First-principles data

hexagonal Ni5Sr [P6/mmm, hexagonal]; DFT-r2SCAN; calculated band gap: 0.0 eV
monoclinic Cu5InO4 [P21/c, monoclinic]; DFT-r2SCAN; cell volume per atom: 13 A^3/atom
cubic Ta(110) surface [Im-3m, cubic]; DFT-r2SCAN; work function φ: 4.8 eV [measured: work function = 4.73 eV (bcc, single crystal, (110) face)]
D024 HfPt3 [P63/mmc]; DFT-r2SCAN; crystal density: 19.70 g/cm^3; decomposition energy (negative if stable): -148 meV per atom; E_coh: 7.00 eV per atom; density of states at the Fermi energy: 0.09 per eV per atom
triclinic Hf7O16Si [P1, triclinic]; DFT-r2SCAN; net magnetic moment μ: 0.0 μ_B/atom
Fe2PdS4 [Imma]; r2SCAN+rVV10; crystal density: 4.77 g/cm^3; decomposition energy (negative if stable): 63 meV per atom; E_coh: 4.27 eV per atom; density of states at the Fermi energy: 0.75 per eV per atom
monoclinic AlGeN3Zn [P21, monoclinic]; DFT-r2SCAN; cell volume per atom: 11 A^3/atom
tetragonal AsNdOV [P4/nmm, tetragonal]; DFT-r2SCAN; cell volume per atom: 18 A^3/atom
trigonal SbTiV [P-3m1, trigonal]; DFT-r2SCAN; maximum local magnetic moment: 2.16 Bohr magnetons; saturation magnetisation μ_0M_s: 0.05 T; unsigned degree of spin polarisation at EF: 15 %
tetragonal Nb2O3V [P4mm, tetragonal]; DFT-r2SCAN (remark: the magnetic order is undecided); net magnetic moment μ: 0.1 μ_B/atom
trigonal AlCrO3 [P321, trigonal]; r2SCAN+U; calculated lowest direct bandgap: 2.71 eV
triclinic Ca3La2MgO12Ta2 [P1, triclinic]; DFT-r2SCAN; crystal density: 6.22 g/cm^3; decomposition energy (negative if stable): 16 meV per atom; E_coh: 6.70 eV per atom
triclinic Cu8Li16O32PV7 [P1, triclinic]; r2SCAN+U; incompressibility: 83 GPa
ZnGa2TiO6 [I212121]; DFT-r2SCAN; heat of formation: -2.4 eV per atom
monoclinic Mo2NiO7 [P21/c, monoclinic]; r2SCAN+U+rVV10; crystal density: 5.14 g/cm^3; decomposition energy (negative if stable): 51 meV per atom
rhombohedral CuInO6Tc2 [R3, rhombohedral]; r2SCAN+U; G: 75 GPa; modulus of elasticity: 199 GPa
monoclinic In2Se5Tl4(010) surface [P21/c, monoclinic]; r2SCAN+rVV10 (remark: perhaps lowered by a distortion); specific surface energy: 0.3 J/m²
rutile F2Fe; a study of an altermagnet's splitting in HSE06 (with r2SCAN+U's k-mesh correction) (remark: from a coarse k-mesh); average altermagnetic splitting ⟨ΔE⟩ from HSE06: 0.011 eV
hexagonal HfN(10-12) surface [P63/mmc, hexagonal]; DFT-r2SCAN; specific surface energy: 2.1 J/m²
NbO2F [R-3m]; DD-RSH-CAM with spin-orbit coupling; calculated band gap: 6.0 eV [measured: NbO2F (alloy, Pm-3m): band gap = 3.29 eV (UV-vis diffuse reflectance)]
tetragonal CoFe10Mg4O20 [I41/a, tetragonal]; DFT-HSE06; calculated band gap: 2.7 eV
CaPtH6 [P63mc]; DFT-HSE06; calculated band gap: 5.0 eV
chalcopyrite MgP2Sn, start: r²SCAN; G0W0@r2SCAN; minimum direct band gap Eg (G0W0 on r2SCAN): 2.29 eV; G₀W₀/r²SCAN gap difference Eg(direct) − Eg(fundamental): 0.00 eV
monoclinic LaO6SnTa [Pc, monoclinic]; r2SCAN+rVV10; net magnetic moment μ: 0.0 μ_B/atom
triclinic O5TaY2 [P-1, triclinic]; DFT-r2SCAN; crystal density: 6.96 g/cm^3; decomposition energy (negative if stable): 21 meV per atom; E_coh: 7.38 eV per atom
chalcopyrite GeSb2Zn(110) surface [I-42d, tetragonal]; r2SCAN+D4; specific surface energy: 0.7 J/m²
tetragonal CoCuMgNiSe4 [I-4, tetragonal]; r2SCAN+rVV10; heat of formation: -0.5 eV per atom
monoclinic GaInTe3 [Cm, monoclinic]; r2SCAN+rVV10; calculated band gap: 0.6 eV
tetragonal Cl9Mn2NSr4 [P-421m, tetragonal]; r2SCAN+U+rVV10; crystal density: 3.23 g/cm^3; decomposition energy (negative if stable): 47 meV per atom
orthorhombic MgO6SSr2 [Cmme, orthorhombic]; DFT-r2SCAN; cell volume per atom: 13 A^3/atom
orthorhombic BF6P [P212121, orthorhombic]; r2SCAN+rVV10; crystal density: 2.29 g/cm^3; decomposition energy (negative if stable): 17 meV per atom; E_coh: 4.66 eV per atom
orthorhombic F2NNb [Pnma, orthorhombic]; r2SCAN+rVV10; heat of formation: -2.4 eV per atom